Simulation summary

PBE run on silicon diphosphate in I4̄, No. 82 finished: atomic volume = 23 Å³/atom; vs observed: SiP2O7 (P21/c): volume = 10.88 Å³/atom (diffraction)